TaOI₂Br (Cm)
functional: r2SCAN+rVV10
V/N: 29.6 Å3/atom

Sc₃TiO₂N₂ (P4/mmm), NM calculation
functional: DFT (r2SCAN)
V/N: 10.7 Å3/atom

ScTaO3S (P-1)
functional: r2SCAN+rVV10
V/N: 13.3 Å3/atom

Mn₂GeWO₆ (P2₁/c)
functional: hybrid DFT (HSE06)
V/N: 10.3 Å3/atom

CuSc₂O₄ (copper scandium oxide) (I4₁/amd)
functional: DFT (r2SCAN)
V/N: 11.8 Å3/atom

Mo₃GaC₂ (molybdenum gallium carbide) (P6₃/mmc)
functional: DFT (r2SCAN)
V/N: 12.1 Å3/atom

Y₇B₃ (yttrium boride) (P3)
functional: DFT (r2SCAN)
V/N: 24.3 Å3/atom

intermetallic Co₅Ga₈ (Pm-3m)
functional: DFT (r2SCAN)
V/N: 13.8 Å3/atom

AgAlS₂ (silver aluminum sulfide) (P3m1)
functional: DFT (r2SCAN)
V/N: 18.3 Å3/atom
observed: volume = 18.14 Å³/atom (diffraction)

intermetallic Fe₂AlSn (P4/mmm)
functional: DFT (r2SCAN)
V/N: 14.9 Å3/atom

intermetallic Sc₂Fe₂CoRu (C2/m)
functional: DFT (r2SCAN)
V/N: 15.0 Å3/atom

BaCo2GeO6 (C2/m)
functional: r2SCAN+U
V/N: 12.7 Å3/atom